Calculated properties

Compound, Symmetry, Case, Functional, Remark, Result, experiment
Mn₂SnSe₄, No. 121, -, DD-r²SCANH, -, computed Eg^dir 1.779 eV; highest spin moment of any atom 4.296 Bohr magnetons, -
Ba₃ZnSe₄, No. 167, "+1.6% [0001] uniaxial strain, lateral dimensions fixed", evGW@r²SCAN, -, computed Eg^dir 3.228 eV; median of the optical transition energies 6.976 eV, -
orthorhombic Bi2Se3, Pnma, +1.5% biaxial strain in the (001) plane, evGW0@r²SCAN, "doubtful: the step to a band edge, which was taken from another method's bands, may not hold here", computed Eg^dir 1.415 eV, "unstrained Bi2Se3 (trigonal layered, R-3m): band gap = 0.2 eV (optical measurement)"
AlPb₂TaO₆, No. 87, under an applied pressure of 6 GPa, HSE06, -, computed Eg^dir 3.751 eV, -